formula; symmetry; system; experiment; theory; remark; computed energy band gap [eV]
α-GeTe; -; -; band gap = 0.6 eV (distorted rock salt); hybrid DFT (HSE06); doubtful; 0.84
tungstenite (WS2); P63/mmc; -1.5% [1-100] uniaxial strain; unstrained WS2 (P63/mmc): band gap = 1.32 eV (indirect, bulk); rev-vdW-DF2; -; 0.97
Ru3Sb; P63/mmc; -; -; hybrid DFT (HSE06); -; 0.00
Ni2CrS4; I-42m; -; -; hybrid DFT (HSE06); -; 0.00
LiGaC; F-43m; in the LiAlC lattice; -; revM06; -; 3.06
Sr2ZrTiO6; C2/m; -0.8% isotropic strain within the (001) plane; -; DFT (PBEsol); -; 2.67
HgAl2Te4; P-42m; -; -; B3LYP; -; 1.89
GaS; R-3m; -0.5% [0001] uniaxial strain; GaS (3-layer polytype, R-3m): band gap = 2.55 eV (film, room-temperature photoluminescence); TPSSh; -; 2.25
ZrS3; P21/m; -3% [010] uniaxial strain; unstrained ZrS3 (monoclinic, P21/m): optical gap = 2.17 eV (single crystal, optical transmission); r2SCAN-L; -; 1.03
MgCd5S2Te4; P3m1; under 1.5 GPa pressure; -; HISS; -; 1.45
ordered In0.5Al0.5Zn; P4/mmm; -; -; hybrid DFT (HSE06); -; 0.00
OsSn; P213; -; -; LMBJ; -; 0.20
ScGaIn2S6; Pm; -; -; DD-RSH-CAM; -; 2.88
Mg2YSi2; P4/mmm; +1.6% biaxial strain in the (001) plane; -; WC; -; 0.00
Na3NbS2Se2; Fmm2; -; -; DFT (PBEsol); -; 1.43
AgAlTe2; P3m1; -; AgAlTe2 (chalcopyrite, I-42d): band gap = 2.27 eV (direct); DFT (r2SCAN); -; 0.24
γ-Ge3N4; Fd-3m; -; -; DFT (LDA); -; 2.06
alpha-cristobalite SiO2; P41212; +2% isotropic strain within the (100) plane; unstrained SiO2 (hexagonal, P3121): band gap = 8.9 eV (direct); DFT (r2SCAN); -; 6.26
Sn3SbO4F3; R3; -; -; B1WC; -; 3.48
LaBiAl2O6; Imm2; +1.5% uniaxial strain along [100]; -; RS-DDH+SOC; -; 4.72
Ti2N2O; I4/mmm; in the Zr2N2O lattice; -; hybrid DFT (HSE06); -; 1.83
Mg3ZnAl3Ge2; P-62m; -; -; revTPSS; -; 0.00
Ba2Ag2Se3; C2/m; -; -; HISS+SOC; -; 2.34
K2BaO2; P-3m1; -; -; B3PW91; -; 3.78
IrS2; P42/mnm; -; IrS2 (Pnma): optical gap = 0.9 eV (298 K); hybrid DFT (HSE06); -; 0.00
Ba2AgSi; R3m; -; -; hybrid DFT (HSE06); -; 0.00
MgCdZn2S4; Cm; +2.4% isotropic strain within the (001) plane; -; hybrid DFT (HSE06); -; 2.96
Ca2V2O7; C2/m; -; Ca2V2O7 (P-1): band gap = 2.67 eV (powder, UV-visible absorption edge); DFT (LDA); -; 3.16
ordered AlP0.5As0.5; Pmc21; +1% [100] uniaxial strain; -; hybrid DFT (HSE06); -; 2.39
ScNbCo4; F-43m; -; -; PBEsol+DMFT; -; 0.00
MoCoRh5Al; Pmmm; -; -; HSEsol; -; 0.00
HgZn3S2Se2; Pm; +3% uniaxial strain along [100]; -; DD-PBE0+SOC; -; 1.59